Computed values

Cu2ZnSnTeSe3 [Cm], electrons by HSE06 + SOC → thermopower at 600 K for a doping level of 1e+18 cm⁻³ -367 uV/K, thermopower at 600 K for a doping level of 1e+19 cm⁻³ -205 uV/K, thermopower at 600 K for a doping level of 1e+20 cm⁻³ -95 uV/K
orthorhombic HfFe$_2$Si$_2$ [Pbcm, no. 57] by r²SCAN → vibrational Helmholtz free energy at 50 K 46 meV/atom, vibrational Helmholtz free energy at 100 K 44 meV/atom, vibrational Helmholtz free energy at 200 K 31 meV/atom, vibrational Helmholtz free energy at 298 K 10 meV/atom, vibrational Helmholtz free energy at 600 K -96 meV/atom, vibrational Helmholtz free energy at 1000 K -296 meV/atom
NaBa2IO6 [Fm-3m], holes by r²SCAN + SOC → maximum PF/τ at 300 K 32 ×10¹⁰ W/(m K² s), maximum PF/τ at 600 K 46 ×10¹⁰ W/(m K² s), maximum PF/τ at 900 K 48 ×10¹⁰ W/(m K² s)
orthorhombic CaZn$_2$WN$_4$ [Pmn2$_1$, no. 31] by r²SCAN (remark: signs depend on the cell's orientation) → piezoelectric charge constant (d$_{15}$) 0.8 pC/N, piezoelectric charge constant (d$_{24}$) 14.6 pC/N, piezoelectric charge constant (d$_{31}$) 3.9 pC/N, piezoelectric charge constant (d$_{32}$) 1.5 pC/N, piezoelectric charge constant (d$_{33}$) -6.9 pC/N
orthorhombic WO$_2$Cl$_2$ [Pmc2$_1$, no. 26] by HSE06 → optical dielectric constant 3.31, refraction index 1.82, birefringence magnitude 0.112, reflectance in the transparent region below the gap 0.085, electronic part of the polarisability (α$_{el}$) 12.2 Å³ per formula unit
β-MgSO$_4$ by r²SCAN → first-neighbor distance r(S–O) 1.46 angstrom, first-neighbor distance r(Mg–O) 1.98 angstrom
orthorhombic CaGe$_2$O$_5$ [Pbam, no. 55] by r²SCAN → electron polaron coupling constant α 1.33, electron-polaron binding energy E$_b$ 109 meV, m*$_{pol}$ (electron) 0.42 mₑ, averaged LO-phonon energy E$_{LO}$ 80 meV
cubic HfRuIrIn [F$\bar{4}$3m, no. 216] by r²SCAN → ħω_max 28 meV
hexagonal BaAl(BO$_3$)F$_2$ [P6$_3$/m, no. 176] by r²SCAN → average phonon frequency of the Ba atoms 95 cm⁻¹, average phonon frequency of the Al atoms 464 cm⁻¹, average phonon frequency of the B atoms 915 cm⁻¹, average phonon frequency of the O atoms 530 cm⁻¹, average phonon frequency of the F atoms 279 cm⁻¹
AgCuIn2Se4 [I-4] by r²SCAN+rVV10 → per-axis rms displacement of Ag atoms from equilibrium at 298 K 0.177 angstrom, per-axis rms displacement of Cu atoms from equilibrium at 298 K 0.153 angstrom, per-axis rms displacement of In atoms from equilibrium at 298 K 0.122 angstrom, per-axis rms displacement of Se atoms from equilibrium at 298 K 0.122 angstrom
MgHgSe2 [Pmn21] by r²SCAN+rVV10 and r²SCAN → maximum thickness-shear electromechanical coupling coefficient k² 4.2 %, maximum effective transverse piezoelectric stress constant of a clamped thin film 0.45 C/m², largest piezoelectric energy harvesting (PEH) figure of merit 1.8 GPa
tetragonal Ir$_2$NbAl [P4/mmm, no. 123] by r²SCAN → ħω_max 50 meV
orthorhombic RhSn$_2$ [Cmce, no. 64] by r²SCAN → V/N 20.5 Å³ per atom [observed: RhSn2 (I4/mcm): volume = 19.25 Å³/atom (diffraction)]
Cu2GaAlSe4 [I-42m] by r²SCAN → vibrational Helmholtz free energy at 50 K 31 meV/atom, vibrational Helmholtz free energy at 100 K 27 meV/atom, vibrational Helmholtz free energy at 200 K 7 meV/atom, vibrational Helmholtz free energy at 298 K -24 meV/atom, vibrational Helmholtz free energy at 600 K -162 meV/atom, vibrational Helmholtz free energy at 1000 K -403 meV/atom
K2CuP2O7 [P-421m] by r²SCAN and HSE06 → maximum thickness-shear electromechanical coupling coefficient k² 0.2 %, maximum effective transverse piezoelectric stress constant of a clamped thin film 0.06 C/m², largest piezoelectric energy harvesting (PEH) figure of merit 0.09 GPa
CuGeO3 [P21/c] by r²SCAN and HSE06 → static ε$_r$ 10.8